r2SCAN+rVV10 gives C6H18FeHgN4Sb2Se5 in P-1 a volume of 12.4 Å³ per atom. In experiments on it, the volume is 12.63 Å³/atom (296 K, diffraction). r2SCAN+rVV10 gives Fr2Pa2S5 in Cmce a volume of 28.0 Å³ per atom. r2SCAN+rVV10 predicts that AsTe2 in P-3m1 has a volume of 27.6 Å³ per atom. r2SCAN+rVV10 gives Rb2KGaBi2 in Ibam a volume of 40.7 Å³ per atom. r2SCAN meta-GGA predicts that ZrNbAs in Pnma has a volume of 18.3 Å³ per atom. r2SCAN meta-GGA gives calcium magnesium silicide in P2_1/m a volume of 22.8 Å³ per atom. In experiments on CaMgSi (Pnma), the volume is 22.93 Å³/atom (296 K, diffraction). r2SCAN+rVV10 gives La4OsBr4 in C2/c a volume of 32.8 Å³ per atom. r2SCAN+U gives Cu3Co9O16 in Cm a volume of 9.4 Å³ per atom.